As$_5$Ga$_3$In$_3$P (R3), +1% uniaxial strain parallel to [0001] by SCAN → computed band gap 0.00 eV
Cu4NiAl5 (P4/mmm) by GGA-PBEsol → lowest optical phonon at the zone centre (negative if imaginary) 82.95 cm⁻¹
MgIr2O6 (Cmmm) by r²SCAN+rVV10 (remark: doubtful: it includes the strain energy of another functional's geometry) → energy of formation -1.37 eV/atom
tetragonal Ge$_3$Nb$_5$ by PET-MAD-S 1.6 (machine-learned potential) → volume 16.8 Å³/atom
wurtzite TeZn (P6$_3$mc) by PBEsol+D3 → volume 28.1 Å³/atom; vs observed: volume 27.59 Å³/atom (diffraction)
CoMgNi$_3$O$_8$ (R$\bar{3}$m), (11$\bar{2}$0) biaxial strain, ε = -1.5% by r²SCAN → lattice constant a 5.518 Å, lattice constant c 14.31 Å, density 5.058 g/cm³, mean distance to the nearest neighbour 1.884 Å, shortest distance from Mg to its first shell of neighbours 2.083 Å, longest distance from Mg to its first shell of neighbours 2.108 Å
Cd$_4$PbPd$_6$Sn (C2/m) by GGA-PBEsol → density of states within about 0.4 eV of the Fermi level 0.392 states/eV per atom
InSeTl (C2/m), (001) biaxial strain, ε = +0.5% by TM → computed band gap 0.00 eV
BiBr$_6$InRb$_2$ (Fm$\bar{3}$m) by PET-OMat-S (machine-learned potential) → lowest optical phonon at the zone centre (negative if imaginary) -34.45 cm⁻¹
Ag$_7$Ni$_2$ (I4/mmm) by r²SCAN → volume 15.7 Å³/atom
NbSn3Se8 (P-3m1) by HSE06 → computed band gap 0.00 eV
Br$_4$Cl$_2$Ge$_3$ (P$\bar{3}$m1) by rVV10 → energy of formation -0.93 eV/atom
HfNbSn$_2$TaZr (Ama2) by rev-vdW-DF2 (remark: doubtful: it includes the strain energy of another functional's geometry) → energy relative to the C2 order 0.184 meV/atom
Ba$_2$Bi$_2$F$_2$IrRh (P$\bar{4}$m2) by GGA-PBEsol → volume 22.9 Å³/atom
ordered Ta$_{0.75}$Nb$_{0.25}$Ru (I4/mmm) by HSE06 → computed band gap 0.00 eV
Co$_4$Ga$_2$MnV (R$\bar{3}$m), (0001) biaxial strain, ε = -1.5% by GGA-PBEsol → density of states within about 0.4 eV of the Fermi level 0.697 states/eV per atom, spin polarisation near the Fermi level 31.12 %, largest spin moment on one atom 2.769 μB, energy relative to the unstrained cell 6.968 meV/atom, mean in-plane stress, positive in tension -6.760 GPa
CsH$_8$Pd$_2$Rb$_3$ (P$\bar{4}$), at a pressure of 1 GPa by GGA-PBEsol → mean electron mass 1.04 m_e
V4Te3Se5 (Pm) by r²SCAN → mean distance from the V site to its 6 nearest neighbours 2.558 Å
C$_{10}$H$_{15}$N$_3$S$_8$ (P1) by v2-sregTM (remark: doubtful) → mean electron mass 3.19 m_e
CdO$_7$Si$_2$Zr (C2), -4.5% strain along the [100] axis, no transverse cell relaxation by LDA → hole mass (harmonic mean over directions) 2.005 m_e
AlCsS$_2$ (R$\bar{3}$m) by HSE06 → computed smallest direct gap 3.405 eV, hole mass (harmonic mean over directions) 0.674 m_e
PdSeBr (C2/m) by r²SCAN (remark: doubtful: it includes the strain energy of another functional's geometry) → energy of formation -0.45 eV/atom
CO$_2$ (R$\bar{3}$m), at a pressure of 1.5 GPa by HSE06+D3 → median energy of the optical transitions 11.73 eV
HgSeTeZn (P3m1) by Stillinger-Weber (force field) → bulk modulus 53 GPa
C$_3$GeSi$_4$ (Pm), shear strain of +2.4% between the [100] and [010] directions by GGA-PBEsol → mean distance to the nearest neighbour 1.949 Å, shortest distance from Ge to its first shell of neighbours 2.247 Å, longest distance from Ge to its first shell of neighbours 2.282 Å
orthorhombic CoGeMn, shear strain of +2.25% between the [100] and [001] directions by CHGNet 0.3.0 (machine-learned potential) → energy relative to the unstrained cell 0.498 meV/atom, shear stress 0.485 GPa
infinite-layer LaNiO$_2$, +0.8% uniaxial strain parallel to [001] by PBEsol+DMFT → computed band gap 0.00 eV
Co$_9$FeNi$_2$ (P3m1) by HSE03 → density of states within about 0.4 eV of the Fermi level 0.395 states/eV per atom, spin polarisation near the Fermi level -41.54 %, largest spin moment on one atom 3.147 μB
Ag$_3$Au$_3$O$_4$ (R$\bar{3}$m), +3.6% uniaxial strain parallel to [0001] by r²SCAN → mean transverse strain -0.908 %
Al$_3$Co$_2$Fe$_7$ (C2/m) by LDA (remark: doubtful: it includes the strain energy of another functional's geometry) → energy of formation -0.27 eV/atom
fcc Ar by HSE06+D3 → computed smallest direct gap 10.20 eV, median energy of the optical transitions 16.78 eV; vs observed: band gap 14.2 eV (exciton series limit in absorption and reflection)
RuS$_6$Sr$_3$ (R$\bar{3}$c) by AM05 → density of states within about 0.4 eV of the Fermi level 0.744 states/eV per atom